DFT results

Formula  Symmetry  Case  lab value  Functional  Remark  Result
BiOBr  Pnma  +0.75% biaxial strain in the (001) plane  BiOBr (layered BiOBr, P4/nmm): refractive index = 2.2 (nanostructure, at 1550 nm, in the basal plane, spectral ellipsometry)  r²SCAN+D4  -  one-third of the trace of the high-frequency dielectric tensor 5.697; polarization-averaged long-wavelength refractive index 2.387
HgSb3  Pm-3m  on the lattice of HgBi3  -  PBE+SOC  doubtful  Fermi velocity averaged over the Fermi surface 4.708 10⁵ m/s
RuCoIrNiSi8  Pmm2  -  -  RPBE  -  density of states within about 0.4 eV of the Fermi energy 0.354 states/eV per atom
Ba2BiTaO6  Pmm2  on the lattice of Pb2BiTaO6  -  DFT-PBE  -  conduction-band effective mass 0.97 m_e